Calculated properties

- W2Ga5 (P4/mbm): r2SCAN+rVV10 mass per unit volume 10.78 g cm⁻³, E_coh 4.53 eV/atom, electronic DOS g(E_F) 0.389 per eV per atom
- La2AlI3 (P-3m1), (0001) surface: r2SCAN vacuum work function 4.07 eV
- InS (Pnma): r2SCAN+rVV10 ΔH_f -0.69 eV/atom; vs experiment: InS (Pnnm): formation enthalpy = -140 kJ/mol (298 K, thermochemical tables)
- YScTe2Se2 (C2/c), temperature: 300: Boltzmann equation in PET-MAD, on a structure that the potential relaxed and DFT didn't coherence (tunnelling) conductivity normalised to total κ_L at 300 K (BTE, MLIP force constants) 18.69 %, proportion of heat-carrying phonon scattering due to 4-phonon interactions at 300 K (Peierls-Boltzmann equation, machine-learning force field) 10.1 %, phonon mean free path at 50% cumulative lattice thermal conductivity at 300 K (BTE, machine-learning potential) 8.9 nm, a-axis lattice thermal conductivity at 300 K (BTE, machine-learned potential) 0.97 W/mK, κ_lat along the b axis at 300 K from the phonon Boltzmann equation with a machine-learned potential 0.59 W/mK, lattice contribution to the c-axis thermal conductivity at 300 K from Boltzmann transport theory with a machine learning potential (MLP) 0.90 W/mK
- Ag2Cd3SiSe6 (Cc): r2SCAN+rVV10 bulk modulus 44 GPa
- Cs4CdGa12Sb6P4 (I-43m): r2SCAN mass per unit volume 5.60 g cm⁻³, decomposition energy ΔE_d (compound minus competing phases) 22 meV atom⁻¹, E_coh 2.87 eV/atom
- Rb2ZnAlAs2I (I-4m2): r2SCANh calculated VBM–CBM gap 1.36 eV
- Mg2Cd2InAsSe4 (R3m): r2SCAN mass per unit volume 4.65 g cm⁻³, decomposition energy ΔE_d (compound minus competing phases) 14 meV atom⁻¹, E_coh 3.05 eV/atom
- Cd3ZnS4 (Pmn2_1): G0W0 with spin-orbit coupling calculated VBM–CBM gap 2.69 eV
- KAgF3 (Pnma): HSE06 calculated E_g (direct) 2.35 eV, mass per unit volume 4.02 g cm⁻³, decomposition energy ΔE_d (compound minus competing phases) -23 meV atom⁻¹
- (100) RuBeSi surface (Fdd2): r2SCAN surface formation energy 2.28 J m⁻²
- NaCaMgSbTe (P3m1): r2SCAN with the gap of HSE06, with independent particles max. principal RI (λ = 532 nm) 3.33
- Sc3Hf3Os4Ir2 (P4/mmm): phonons alone in r2SCAN, at 300 K electron mean free path λ at 300 K (r2SCAN) 71.1 nm
- CuBe4 (P2_1/m): r2SCAN with the coupling to phonons Sommerfeld coefficient γ (r2SCAN, SOC-corrected where applicable) 3.24 mJ/(mol K²)
- rock-salt ZrN (Fm-3m): PBEsol mass per unit volume 7.41 g cm⁻³, decomposition energy ΔE_d (compound minus competing phases) -97 meV atom⁻¹, electronic DOS g(E_F) 0.33 per eV per atom; vs experiment: density = 7.09 g/cm³ (fcc)
- Gd2Y2O4TeCl2 (I4/mmm): r2SCAN largest local moment 6.85 μB, magnetic polarization J 0.00 T, E(lowest non-FM order) − E(FM) -3 meV per magnetic atom
- TaC (P6_3/mmc): r2SCAN+rVV10 ΔH_f -0.71 eV/atom; vs experiment: TaC (Fm-3m): formation enthalpy = -144.1 kJ/mol (compiled thermochemical value)
- Na2Ni2Co3AlO12 (P31m): r2SCAN elastic shear modulus 44 GPa, elastic modulus (E) 110 GPa
- Mn2N (P42/mnm): r2SCAN mass per unit volume 6.03 g cm⁻³, decomposition energy ΔE_d (compound minus competing phases) 5 meV atom⁻¹, E_coh 4.24 eV/atom, electronic DOS g(E_F) 0.29 per eV per atom; vs experiment: Mn2N (phase not stated): density = 6.572 g/cm³ (X-ray density)
- (101) Mg2HgAs2 surface (I4_1/acd): r2SCAN surface formation energy 0.60 J m⁻²
- BiInS3 (Pnma), carriers: electrons: HSE06 with spin-orbit coupling where it matters, at 300 K HSE06 electron DOS mass 0.62 mₑ
- Ga2AlN3 (P3m1), temperature: 300: r2SCAN r2SCAN Boltzmann-transport lattice thermal conductivity κ_l along the best-conducting direction at 300 K 145.52 W/mK, r2SCAN-BTE orientationally averaged lattice thermal conductivity at 300 K in the isotopically pure limit 136.33 W/mK, 4ph scattering rate Γ_4ph normalised by the total rate for heat-carrying modes at 300 K (BTE with r2SCAN force constants) 3.0 %, phonon mean free path at 50% cumulative lattice thermal conductivity at 300 K (BTE, r2SCAN) 196.0 nm, lattice contribution to the thermal conductivity along a at 300 K (Boltzmann transport, r2SCAN functional) 145.52 W/mK, lattice thermal conductivity along the b axis at 300 K (BTE, r2SCAN) 145.52 W/mK
- Ti3AlO (Pm-3m): r2SCAN calculated VBM–CBM gap 0.00 eV
- Cu2Ga4Te7 (C2): r2SCAN+rVV10 bulk modulus 44 GPa
- Hf2ZnSi2As2 (P-4m2), spin-orbit: if heavy: the Boltzmann equation for a metal (r2SCAN, scaled by Ziman's formula, with PBEsol's spin-orbit correction) Ziman resistivity ρ_e-ph at T = 77 K (r²SCAN plus SOC correction, if any) 2.34 uOhm cm
- ZnGa2SnN4 (I-4): r2SCAN magnetic moment 0.00 μB per atom
- TlAgBi2SnSe3S2 (R3m): r2SCAN+rVV10 elastic shear modulus 19 GPa, elastic modulus (E) 52 GPa
- W5Ir2B14 (P2_1/m): HSE06 calculated VBM–CBM gap 0.00 eV
- Cd2Te3O8 (C2/c), temperature: 900, bands: hse06, carriers: electrons, doping: 19: strained cells' levels (r2SCAN, without spin-orbit coupling) deformation potential Ξ of the conduction band 1.2 eV
- Zr2Se5S (Pm): r2SCAN optical dielectric constant calculated with r2SCAN 9.10
- (111) Ca6Sn2NH surface (Fm-3m): r2SCAN surface formation energy 0.76 J m⁻²
- Nd2PdPtO5 (Pm), temperature: 300: r2SCAN κ_L along c at 300 K (r2SCAN-BTE) 6.44 W/mK